We ran DD-r²SCANH on a Ca-on-K substitution in trigonal CsK2O8P2Sc [P-3m1, no. 164] (1 in 4) and found that its calculated largest spacing between adjacent energy levels near the Fermi level is 5.769 eV and its largest local spin magnetic moment μ_spin is 0.585 Bohr magnetons.
When Hg substituting for In in AgInSe2 [R-3m] (1 in 7) is calculated with GGA-PBEsol, the density of states within about 0.4 eV of the Fermi energy is 0.385 states/eV per atom.
We ran optB86b-vdW on the (110) face of cubic Ni2ScZr [Fm-3m, no. 225] (8.9 Å film) and found that its density of states within about 0.2 eV of the Fermi energy is 0.932 states/eV per atom.
We ran HISS on the (100) face of tetragonal AgCo2Cu [I4/mmm, no. 139] (3.6 Å film) (remark: doubtful) and found that its spin polarisation of the electronic states near the Fermi level is 4.29 %.
When a Ca-on-Pt substitution in rhombohedral CoO2Pt [R-3m, no. 166] (25% Ca) is calculated with HSE, the density of states within about 0.4 eV of the Fermi energy is 0.051 states/eV per atom.
When tetragonal GaIn2Te3 [I4/mmm, no. 139] is calculated with GGA-PBEsol, the K0 is 51 GPa.
We ran vdW-DF2 on a neutral In vacancy in trigonal Al5As4InP2 [P3m1, no. 156] (48-atom cell, from the pure elements) (remark: doubtful: it includes the strain energy of another functional's geometry) and found that its defect formation enthalpy ΔHf is 0.74 eV.
Experiment gives Cu2ZnSnSe4 (I-4) a band gap of 1.0 eV. We ran DFT-LDA on Cu2ZnSnSe4 [I-42m] and found that its calculated largest spacing between adjacent energy levels near the Fermi level is 0.228 eV and its calculated energy separation between the highest filled and lowest empty states is 0.000 eV.
We ran r²SCAN on a Cs-on-Ba substitution in monoclinic BaO3Ti [P21/m, no. 11] (1 in 6) and found that its energy of substitution is 5.01 eV.
We ran r²SCAN+SOC on a Ti-on-vanadium substitution (site 1 of 2) in orthorhombic Mo4TaV3 [Pmmm, no. 47] (1 in 12) and found that its energy of substitution is 0.32 eV.
When a Cu-on-Cd substitution (site 2 of 2) in monoclinic Cd2HgMg3S6 [Cm, no. 8] (1 in 6) is calculated with HSE, the calculated largest spacing between adjacent energy levels near the Fermi level is 1.283 eV, the calculated energy separation between the highest filled and lowest empty states is 1.062 eV, the net magnetic moment of the simulation cell (spin only) is 1 Bohr magnetons and the largest local spin magnetic moment μ_spin is 0.573 Bohr magnetons.
When a neutral F interstitial in tetragonal F5PdRb2 [P4/mmm, no. 123] (32-atom cell) is calculated with TM (remark: doubtful: the average over energy may be far from the value at the Fermi level itself, and can even change the other way), the density of states within about 0.4 eV of the Fermi energy is 0.216 states/eV per atom.
We ran HSE12s on a sheet of InCrS3 [Cmc21] (1 layer) and found that its EA is 4.68 eV.
When a neutral La vacancy (site 1 of 2) in rhombohedral La2O6SrZr [R3, no. 146] (70-atom cell, from the pure elements) is calculated with r²SCAN, the defect formation enthalpy ΔHf is 12.30 eV.
We ran r²SCAN+SOC on the (100) surface of LaRh2P2 [I4/mmm] (4.1 Å film) and found that its density of states within about 0.2 eV of the Fermi energy is 0.931 states/eV per atom.
We ran r²SCAN on the (100) face of tetragonal AuLaN [P4/nmm, no. 129] (3.6 Å film) and found that its average nearest-neighbour interatomic distance is 2.204 Å, its geometric slab thickness excluding atomic radii is 1.857 Å and its shortest interatomic contact is 2.178 Å.
We ran AM05 on a Zn-on-Cu substitution in stannite CdCu2SiTe4 (1 in 8) and found that its calculated largest spacing between adjacent energy levels near the Fermi level is 0.275 eV and its calculated energy separation between the highest filled and lowest empty states is 0.000 eV.
When a Ga-on-As substitution in tetragonal ordered LaIr2As0.5P1.5 [P-4m2, no. 115] (1 in 4) is calculated with GGA-PBEsol, the density of states within about 0.4 eV of the Fermi energy is 0.479 states/eV per atom.
When orthorhombic BiCs2Li [Cmcm, no. 63] is calculated with DFT-LDA, the calculated largest spacing between adjacent energy levels near the Fermi level is 0.383 eV and the calculated energy separation between the highest filled and lowest empty states is 0.383 eV.
We ran HSE on monoclinic FMoO4Sc [C2/m, no. 12] and found that its shortest interatomic contact is 1.748 Å.
When the (11-20) face of hexagonal SeZr2 [P63/mmc, no. 194] (6.9 Å film) is calculated with r²SCAN+SOC (remark: doubtful: it includes the strain energy of another functional's geometry), the specific surface energy is 1.58 J/m2.
We ran rev-vdW-DF2 on a 2D sheet of rhombohedral AlCl3 [R-3, no. 148] (2 layers) and found that its calculated min. direct gap is 5.623 eV.
We ran GGA-PBEsol on the (100) face of tetragonal CoFeNiPt [I-4m2, no. 119] (3.7 Å film) and found that its net spin moment is 1.52 μB per atom.
We ran DFT-LDA on monoclinic Mo2NbSSe5 [Cm, no. 8] and found that its density of states within about 0.4 eV of the Fermi energy is 0.385 states/eV per atom.